Computed values

[rVV10] CO₂ [Pnma, No. 62], pressure: 2 GPa: mean atomic volume = 12.3 Å3/atom; vs lab value: CO2 (Pa-3) at ambient pressure: volume = 14.82 Å³/atom (150 K, diffraction)
[HSE06+D3] C₁₈H₁₀Cl₂O₂S₂ [P1̄, No. 2], pressure: 4 GPa: mean atomic volume = 9.5 Å3/atom; vs lab value: C18H10Cl2O2S2 (P-1) at ambient pressure: volume = 11.20 Å³/atom (130 K, diffraction)
[LDA] Hf₂GeAs₃ [P4̄m2, No. 115]: mean atomic volume = 17.8 Å3/atom
[OFR2] RuIrO₄ [Cmmm, No. 65], uniaxial strain ∥ [010]: +3%: mean atomic volume = 10.7 Å3/atom
[r²SCAN] MoAs₂ [Cmc2₁, No. 36], ε_biax = -1% in the (001) plane: mean atomic volume = 16.9 Å3/atom; vs lab value: unstrained MoAs2 (C2): volume = 16.77 Å³/atom (diffraction)
[PET-OMat-S (machine-learned potential)] Cs₂NiBi₂ [Cmcm, No. 63]: mean atomic volume = 41.4 Å3/atom
[GGA-PBEsol] Hf₂PdAs₄ [P4̄m2, No. 115]: mean atomic volume = 18.2 Å3/atom
[rVV10] C₁₀H₁₄N₄O₃ [P1̄, No. 2], pressure: 2 GPa: mean atomic volume = 8.3 Å3/atom; vs lab value: C10H14N4O3 (P-1) at ambient pressure: volume = 9.83 Å³/atom (298 K, diffraction)
[PET-OMat-S (machine-learned potential)] Cd₂ZnSSe₂ [Cmc2₁, No. 36]: mean atomic volume = 26.3 Å3/atom
[GGA-PBEsol] Ti₅FeSn₂O [Cm, No. 8]: mean atomic volume = 15.2 Å3/atom
[r²SCAN] In₃Al₂Sb₅ [R3m, No. 160]: mean atomic volume = 32.9 Å3/atom
[r²SCAN] Sr₂ZrTiO₆ [P2₁/c, No. 14]: mean atomic volume = 13.0 Å3/atom